r2SCAN gives rhombohedral Ru3SnBa4O12 in R-3m a mean atomic volume of 14.0 Å3/atom.

r2SCAN predicts that rhombohedral Mo26V13C26O in R3 (treated as non-magnetic) has a mean atomic volume of 10.9 Å3/atom.

r2SCAN+U predicts that monoclinic WMnNdNaO6 in P21 has a mean atomic volume of 12.3 Å3/atom.

r2SCAN predicts that Pd4Cu3Ge in I4/mmm has a mean atomic volume of 13.5 Å3/atom.

r2SCAN predicts that SrLa2Cu6 in P6/mmm has a mean atomic volume of 21.2 Å3/atom.

r2SCAN gives trigonal ZnIrTi in P-3m1 a mean atomic volume of 14.5 Å3/atom.

r2SCAN+rVV10 predicts that orthorhombic AlGaCaSe4 in Ama2 has a mean atomic volume of 24.9 Å3/atom.

HSE06 gives pyrochlore Nb2Hg2O7 a mean atomic volume of 13.0 Å3/atom.

optB86b-vdW predicts that monoclinic ordered Hf0.5Zr0.5S3 in Pm has a mean atomic volume of 20.5 Å3/atom.

Measurements on PdBi2O4 (P4/ncc) find a volume of 15.68 Å³/atom (diffraction). r2SCAN gives tetragonal PdBi2O4 in P4/ncc a mean atomic volume of 15.9 Å3/atom.

r2SCAN gives monoclinic Sn3Ru2La3 in C2/m a mean atomic volume of 26.1 Å3/atom.

r2SCAN gives rhombohedral Be3Nb in R-3m a mean atomic volume of 10.5 Å3/atom.

r2SCAN predicts that W2Mo3 in I4/mmm has a mean atomic volume of 15.7 Å3/atom.

rev-vdW-DF2 predicts that monoclinic ScTeSe4 in C2/m has a mean atomic volume of 25.8 Å3/atom.

r2SCAN predicts that Ba3SrAg4 in Pm has a mean atomic volume of 35.1 Å3/atom.

r2SCAN predicts that LiRh31 in Pm-3m has a mean atomic volume of 13.7 Å3/atom.